BaGe7P12 (R-3): calculated and measured properties

Band gap
- calculated, SCAN: 1.25 eV
- calculated, rVV10: 1.02 eV
- calculated, PBEsol+D3(BJ): 0.99 eV
- calculated, revPBE0: 2.34 eV
- calculated, SCAN+rVV10: 1.23 eV
- calculated, DFT (r2SCAN): 1.28 eV
- calculated, RS-DDH: 1.47 eV
- calculated, DFT (LDA): 0.97 eV
- calculated, DFT-PBEsol: 0.99 eV
- calculated, revTPSS: 1.11 eV
- calculated, r2SCAN+rVV10: 1.28 eV
- calculated, TASK: 1.61 eV
- calculated, hybrid DFT (HSE06): 1.62 eV
- lab: 1.6 eV (powder, diffuse reflectance)

Lattice constant a
- calculated, DFT (r2SCAN): 12.72 Å
- calculated, hybrid DFT (HSE06): 12.69 Å
- lab: 12.631 Å (powder X-ray diffraction)

Lattice constant c
- calculated, hybrid DFT (HSE06): 9.342 Å
- calculated, DFT (r2SCAN): 9.338 Å
- lab: 9.247 Å (powder X-ray diffraction)